How well do first-principles methods describe NaSbO3 (Fd-3m)?

Volume. Calculations give 13.41 Å³/atom with r2SCAN+rVV10, 13.61 Å³/atom with DFT-PBEsol, 13.5 Å³/atom with DFT-r2SCAN and 14.02 Å³/atom with DFT-PBE. In the lab it is 13.27 Å³/atom (diffraction).

Lattice constant a. Calculations give 10.39 Å with DFT-PBE. Experiment gives 10.2 Å (pyrochlore type, poorly crystallized).